Simulation summary

formula & space group & system & lab value & functional & remark & result \\
\hline
GeN$_{8}$Si$_{3}$Sn$_{2}$ & Pm & - & - & DFT (r2SCAN) & - & length of lattice vector a 7.920 Å; lattice constant b 3.091 Å; c-axis length 8.060 Å; volumetric mass density 4.824 g/cm³; mean nearest-neighbour (NN) spacing 1.800 Å; ∠(a, c) of the conventional cell 117.9 ° \\
Heusler Au$_{2}$InTm & Fm$\bar{3}$m & - & a = 6.856 Å (Heusler type, 298 K, cubic cell doubled relative to CsCl cell) & DFT (PBEsol) & - & length of lattice vector a 6.883 Å; volumetric mass density 13.81 g/cm³; mean nearest-neighbour (NN) spacing 2.980 Å \\
ordered InP$_{0.5}$As$_{0.5}$ & R$\bar{3}$m & - & - & DFT (PBE) & - & length of lattice vector a 3.973 Å; c-axis length 19.76 Å; volumetric mass density 6.188 g/cm³; mean nearest-neighbour (NN) spacing 2.800 Å; minimum distance from In to any other atom 2.776 Å \\
C$_{2}$Hf$_{3}$N$_{2}$Nb & Cm & - & - & DFT (PBE) & - & length of lattice vector a 10.71 Å; lattice constant b 3.220 Å; c-axis length 5.578 Å; volumetric mass density 11.92 g/cm³; mean nearest-neighbour (NN) spacing 2.249 Å; ∠(a, c) of the conventional cell 99.97 ° \\
Ge$_{2}$Sc$_{2}$Te$_{5}$ & P$\bar{3}$m1 & biaxial ε$_{∥}$ = -0.8%, (0001) plane & - & rev-vdW-DF2 & - & length of lattice vector a 4.136 Å; c-axis length 17.16 Å; volumetric mass density 5.705 g/cm³; mean nearest-neighbour (NN) spacing 2.909 Å; shortest Sc nearest-neighbour distance 2.837 Å; maximum distance from Sc to its first-shell neighbors 3.056 Å \\
Cd3Zn3S5Se & P3m1 & - & - & DFT (PBEsol) & - & length of lattice vector a 3.977 Å; c-axis length 19.68 Å; volumetric mass density 4.759 g/cm³; mean nearest-neighbour (NN) spacing 2.391 Å \\
Mn3Fe3GaBi & P-6m2 & -3% uniaxial strain along [0001] & - & DFT (PBE) & - & length of lattice vector a 5.484 Å; c-axis length 4.112 Å; volumetric mass density 9.474 g/cm³; mean nearest-neighbour (NN) spacing 2.514 Å; shortest Ga nearest-neighbour distance 2.661 Å; maximum distance from Ga to its first-shell neighbors 2.749 Å \\
Al$_{2}$CTe & R3m & - & - & DFT (PBEsol) & - & length of lattice vector a 3.624 Å; c-axis length 19.99 Å; volumetric mass density 4.240 g/cm³; mean nearest-neighbour (NN) spacing 2.142 Å; shortest Al nearest-neighbour distance 1.934 Å; maximum distance from Al to its first-shell neighbors 2.110 Å \\
C$_{4}$CrMnTb$_{2}$ & Pmmn & - & - & DFT (PBE) & - & length of lattice vector a 3.428 Å; lattice constant b 9.579 Å; c-axis length 5.889 Å \\
molybdenum rhenium sulfide (Mo₃ReS₈) & P6̄m2 & under biaxial strain of -3% in the (0001) plane & - & PBE+D3(BJ) & - & length of lattice vector a 3.053 Å; c-axis length 24.47 Å; volumetric mass density 6.142 g/cm³; mean nearest-neighbour (NN) spacing 2.387 Å; shortest Mo nearest-neighbour distance 2.381 Å; maximum distance from Mo to its first-shell neighbors 2.382 Å \\
sylvanite AgAuTe$_{4}$ & - & - & b = 4.478 Å (X-ray structure refinement, on the paper's own axes), density 8.16 g/cm³ (sylvanite, from specific gravity) & DFT (r2SCAN) & - & length of lattice vector a 9.005 Å; lattice constant b 4.604 Å; c-axis length 10.24 Å; volumetric mass density 7.684 g/cm³; mean nearest-neighbour (NN) spacing 2.710 Å; ∠(a, c) of the conventional cell 123.9 ° \\
ordered Zr$_{0.5}$Ti$_{0.5}$N & R$\bar{3}$m & under uniaxial strain of -3.6% in the [11$\bar{2}$0] direction & - & DFT (PBE) & - & length of lattice vector a 3.127 Å; c-axis length 15.49 Å; volumetric mass density 6.488 g/cm³; mean nearest-neighbour (NN) spacing 2.165 Å; shortest N nearest-neighbour distance 2.136 Å; maximum distance from N to its first-shell neighbors 2.273 Å \\
Co$_{3}$Fe$_{2}$Ni$_{3}$ & P$\bar{4}$m2 & biaxial ε$_{∥}$ = -0.8%, (001) plane & - & DFT (PBEsol) & - & length of lattice vector a 3.477 Å; c-axis length 6.952 Å; volumetric mass density 9.179 g/cm³; mean nearest-neighbour (NN) spacing 2.452 Å; shortest Co nearest-neighbour distance 2.451 Å; maximum distance from Co to its first-shell neighbors 2.465 Å \\
hcp Ru & P63/mmc & - & a = 2.7, c = 4.28 Å (hcp), density 12.45 g/cm³ (wrought metal) & DFT (r2SCAN) & - & length of lattice vector a 2.706 Å; c-axis length 4.271 Å; volumetric mass density 12.39 g/cm³; mean nearest-neighbour (NN) spacing 2.646 Å; shortest Ru nearest-neighbour distance 2.646 Å; maximum distance from Ru to its first-shell neighbors 2.706 Å \\
CuPF4 & Cmmm & at 8 GPa & - & DFT (PBEsol) & doubtful & length of lattice vector a 6.480 Å \\
CuPd$_{3}$ & Cmmm & biaxial ε$_{∥}$ = +1.6%, (001) plane & - & DFT (PBEsol) & - & length of lattice vector a 5.453 Å; lattice constant b 7.787 Å; c-axis length 2.670 Å; volumetric mass density 11.21 g/cm³; mean nearest-neighbour (NN) spacing 2.670 Å; shortest Cu nearest-neighbour distance 2.670 Å \\